Within revPBE, tetragonal LiAl (P4/mmm, no. 123) is found to have a density of states within about 0.2 eV of the Fermi level of 0.279 states/eV per atom and a mean Fermi velocity of 10.76 10⁵ m/s. Within DFT (PBEsol), Te (Pm-3m) is found to have a density of states within about 0.2 eV of the Fermi level of 0.568 states/eV per atom and a mean Fermi velocity of 15.62 10⁵ m/s. KZn2Al2 (I4/mmm) was studied in DFT (PBEsol), where its density of states within about 0.2 eV of the Fermi level equals 0.459 states/eV per atom. cubic SrRuO3 (at 10 GPa) was studied in DFT-LDA, where its density of states within about 0.2 eV of the Fermi level equals 0.956 states/eV per atom and its largest spin moment on one atom equals 0.001 μB. In experiments on SrRuO3 (Pnma) at ambient pressure, the ordered moment is 1.4 μB (for Ru, neutron powder diffraction).